CuSrH4 (space group I4/mcm) / r2SCAN / enthalpy of formation: -0.10 eV per atom
2H-CuYO2, at 5 GPa / LDA / cell volume per atom: 14.1 Å³/atom
NbMoSe3Te (space group P3m1) / r2SCAN+D3(BJ) / N(E) within ~0.2 eV of EF: 0.513 states/eV per atom
Cd2Be2SeTe3 (space group Amm2) / PET-OMat-S (machine-learned potential) / lowest optical phonon frequency at Γ (imaginary shown as negative): 36.36 cm^-1 / direction-averaged lattice contribution to the thermal conductivity at 300 K: 5.779 W m⁻¹ K⁻¹ / mean phonon thermal conductivity κph at 300 K, excluding phonon-isotope scattering: 5.962 W m⁻¹ K⁻¹
MgCsN3O6 (space group R3) / PBEsol / enthalpy of formation: -0.98 eV per atom
AlGeP (space group P3m1), on the lattice of AlSiP / r2SCAN / calculated band gap: 0.87 eV
NbTaZr2O8F2 (space group P2), (001) biaxial strain, ε = +2.25% / HSE06 / lowest optical phonon frequency at Γ (imaginary shown as negative): 102.5 cm^-1
NiSnIn (space group Imma) / r2SCAN / cell volume per atom: 19.8 Å³/atom
K3Fr2Cl5 (space group C2/m) / PBEsol / cell volume per atom: 36.0 Å³/atom
Rb2Ag2SeTe (space group P-6m2), -3% biaxial strain in the (10-10) plane / HSE06 / calculated band gap: 0.62 eV
Ti2IrRh (space group Fm-3m) / rMS-RPBEl / N(E) within ~0.2 eV of EF: 1.271 states/eV per atom / average Fermi velocity: 3.381 10⁵ m/s
In2BaO4 (space group I4_1/amd) / HISS+SOC / calculated direct gap Eg,dir: 4.122 eV / directionally averaged hole effective mass (harmonic mean): 2.150 m₀ / arithmetic mean of the Voigt and Reuss shear moduli: 30.35 GPa / Hill-averaged Young's modulus: 84.66 GPa / Poisson's ratio νH in the Hill approximation: 0.395 / longitudinal wave speed cL in a polycrystal: 5.177 km/s; vs lab value: In2BaO4 (monoclinic, P21/c): band gap = 2.8 eV (powder, diffuse reflectance)